When trigonal IrNa2N (P-3m1) is calculated with r2SCAN, the volume is 18 Å³ per atom.

When monoclinic ZnBa2TeF4 (Pm) is calculated with r2SCAN, the volume is 22 Å³ per atom.

We ran r2SCAN on tetragonal PdAg2Cl4 (P4/ncc) and found that its volume is 24 Å³ per atom. In experiments on PdAg2Cl4 (Cmce), the volume is 23.43 Å³/atom (diffraction).

We ran r²SCAN+rVV10 on Cs5Y6CuSe12 (P21/m) and found that its volume is 30 Å³ per atom.

We ran optB86b-vdW on GaOF (Pmmn) and found that its volume is 11 Å³ per atom.

When 1T-SnSe2 (P-3m1) is calculated with r²SCAN+rVV10, the volume is 26 Å³ per atom. Measurements on SnSe2 (P-3m1) find a volume of 25.73 Å³/atom (diffraction).

When monoclinic CsSi3BP4 (P21/m) is calculated with vdW-DF-cx, the volume is 23 Å³ per atom.

When hexagonal ReBaO3 (P63/mmc) is calculated with r2SCAN, the volume is 14 Å³ per atom.

We ran r²SCAN+rVV10 on orthorhombic RaN2O6 (Pnma) and found that its volume is 15 Å³ per atom.

We ran r2SCAN on trigonal Cu33Y4 (P-3m1) and found that its volume is 13 Å³ per atom.

We ran r²SCAN+rVV10 on orthorhombic BiNiLi (Pnma) and found that its volume is 18 Å³ per atom.

We ran r2SCAN on hexagonal Al3MnZrSc (P63mc) and found that its volume is 18 Å³ per atom.

We ran r2SCAN on trigonal Pt8Ba2K (P3m1) and found that its volume is 20 Å³ per atom.

When hexagonal AlBeNd3S7 (P63mc) is calculated with r2SCAN, the volume is 22 Å³ per atom.

We ran r²SCAN+rVV10 on trigonal Nb2SnBiS4 (P3m1) and found that its volume is 21 Å³ per atom.

When Hf6W3Mo2Re6Zn (R-3m) is calculated with r2SCAN, the volume is 17 Å³ per atom.

When monoclinic RuCrB8 (P21/c) is calculated with r2SCAN, the volume is 8 Å³ per atom.

We ran r²SCAN+U+rVV10 on MnGa(AsF6)F6 (P1) and found that its volume is 12 Å³ per atom.

When monoclinic Zn3Pd4Ti (P21/m) is calculated with r2SCAN, the volume is 14 Å³ per atom.

When tetragonal Y3Si2N (P4/mbm) is calculated with r2SCAN, the volume is 20 Å³ per atom.

When monoclinic AlAgP2S6 (P21) is calculated with r²SCAN+rVV10, the volume is 20 Å³ per atom.

We ran r²SCAN+U+rVV10 on tetragonal CuO (P42/mmc) and found that its volume is 11 Å³ per atom. In experiments on CuO (C2/c), the volume is 10.13 Å³/atom (diffraction).

When triclinic Ti5Sc2CuO14 (P-1) is calculated with r²SCAN+U, the volume is 12 Å³ per atom.

When tetragonal Zn3K2H8 (P4bm) is calculated with r2SCAN, the volume is 14 Å³ per atom.

When orthorhombic TlLiNa2P2O7 (C2221) is calculated with r²SCAN+rVV10, the volume is 13 Å³ per atom.

We ran r²SCAN+rVV10 on orthorhombic Bi4Zn2Nb3Hf5Cs (Pmm2) and found that its volume is 26 Å³ per atom.

We ran r2SCAN on rhombohedral SnLa2CaO6 (R-3) and found that its volume is 14 Å³ per atom.

We ran r2SCAN on rhombohedral Zr9N10 (R-3m) and found that its volume is 12 Å³ per atom.

We ran PBEsol on hexagonal KLaO4C (P-6m2) and found that its volume is 16 Å³ per atom. Experimentally, KLaO4C (Pcca) has a volume of 14.27 Å³/atom (diffraction).

When triclinic Mo7Si15BAsO48 (P1) is calculated with r²SCAN+U, the volume is 12 Å³ per atom.

We ran r²SCAN+U+rVV10 on WSiO5 (P4/n) and found that its volume is 12 Å³ per atom.

When cubic HfBe4PbO7 (F-43m) is calculated with r2SCAN, the volume is 9 Å³ per atom.